DFT results

Task: estimate the LDA result for PtTiS₂Se₂ (C2/m).
Answer: mean atomic volume 19.2 Å^3/atom

Q: What does LDA give for stannous chloride (C2/m) ((100) biaxial strain, ε = -1.2%)?
A: The ΔE vs. the undeformed cell is 0.564 meV atom⁻¹ and the direction-averaged in-plane stress σip (positive for tension) is -0.308 GPa.

Task: estimate the GGA-PBEsol result for MgRb₂GeTe₄ (I4̄2m) ((100) biaxial strain, ε∥ = +1.6%, ε⊥ = 0).
Answer: ΔE vs. the undeformed cell 2.477 meV atom⁻¹ and direction-averaged in-plane stress σip (positive for tension) 0.704 GPa

Task: estimate the evGW0@PBEsol result for zirconium disulfide (C2/m).
Answer: calculated E_gap 1.82 eV
As measured, ZrS2 (1T, P-3m1) has a band gap of 1.7 eV.

Q: What does MS-B86bl give for LiTiPtTl (F-43m)?
A: The mean atomic volume is 16.2 Å^3/atom.

Q: What does rSCAN give for In₇N₃Sb₄ (R3)?
A: The density of states within about 0.4 eV of the Fermi energy is 0.210 states/eV per atom.

Task: estimate the r²SCAN result for CuBeGe₂As₄ (I4̄2m) (remark: without LO-TO splitting).
Answer: highest optical phonon frequency at Γ 485 cm^-1

Q: What does GGA-PBEsol give for NaCdP (P-6m2)?
A: The ΔHf is -0.22 eV atom⁻¹.

Task: estimate the PBEsol+DMFT result for HfTiSi2C4 (P3m1).
Answer: largest lasting magnetic moment of any d shell in the paramagnetic regime 0.013 Bohr magnetons and largest unscreened (instantaneous) d-shell local moment 1.459 Bohr magnetons

Task: estimate the HSE result for Ta2SiC (Imm2) (on the lattice of W2SiC).
Answer: calculated E_gap 0.00 eV

Q: What does HSE give for AgYNa₂I₅Br (P1)?
A: The mean atomic volume is 39.0 Å^3/atom.

Task: estimate the SevenNet-l3i5 (machine-learned potential) result for Al₆Ir₂CoNb₂Ti (Cmmm) (remark: doubtful: it relaxed to a cell whose proportions differ from the given one's by over 8%).
Answer: highest zone-center phonon frequency of the computed cell 375.1 cm^-1 and mixing energy relative to Ti₃CoIr₂Al₆ and Nb₃CoIr₂Al₆ in the Cmmm structure -5.114 meV atom⁻¹

Q: What does GGA-PBEsol give for CaRbSbBr₆ (P312)?
A: The bulk modulus B0 is 11 GPa.

Q: What does GGA-PBEsol give for BiTlNa₂I₃Br₃ (P1)?
A: The mean electronic dielectric constant ε∞ is 4.748 and the zero-frequency electronic refractive index (directional average) is 2.179.

Q: What does MACE-MPA-0+D3(BJ) (machine-learned potential) give for ScAlGe₂O₇ (C2)?
A: The ΔHf is -2.60 eV atom⁻¹.

Q: What does GGA-PBEsol give for germanium diselenide (I4/mcm) (in the PbSe₂ lattice) (remark: doubtful: differences from other cells or methods may come from unequal k-meshes, smearings or other settings)?
A: The wavenumber of the lowest-lying optical phonon at the Brillouin zone centre (negative if imaginary) is -124.4 cm^-1.

Task: estimate the r²SCAN result for AgRbSb₂S₄ (C2) (remark: without LO-TO splitting).
Answer: highest optical phonon frequency at Γ 348 cm^-1

Task: estimate the r²SCAN result for NaCl-type barium oxide ((001) biaxial strain, ε = +2.4%).
Answer: ρ 5.794 g/cc, nearest-neighbor distance averaged over all atoms 2.727 angstrom, shortest center-to-vertex distance in the O coordination polyhedron 2.727 angstrom, maximum distance from O to its first-shell neighbors 2.839 angstrom and strain perpendicular to the (001) plane -1.641 %
As measured, unstrained BaO (rock salt, Fm-3m) has a density of 5.992 g/cm³ (298 K, X-ray density).

Task: estimate the GGA-PBEsol result for ordered Cd₀.₂₅Hg₀.₇₅HBr (P1).
Answer: electron effective mass 0.44 m0

Task: estimate the PET-MAD-S 1.6 (machine-learned potential) result for In3GaP3As (Pm) (at 6 GPa).
Answer: wavenumber of the lowest-lying optical phonon at the Brillouin zone centre (negative if imaginary) 51.40 cm^-1

Q: What does r²SCAN give for KNCO (R3m)?
A: The mean atomic volume is 19.7 Å^3/atom.

Task: estimate the HSE result for BiRhLaO₆ (P312).
Answer: mean atomic volume 14.3 Å^3/atom

Task: estimate the r²SCAN result for Zn₃CdGeO₆ (R3m) (remark: doubtful: the gap is so narrow that the bands may be inverted).
Answer: harmonic mean of the directional hole effective masses 0.388 m0

Q: What does TASK give for bromosilane (Cmc2₁) (under 4 GPa)?
A: The calculated direct band gap is 6.324 eV.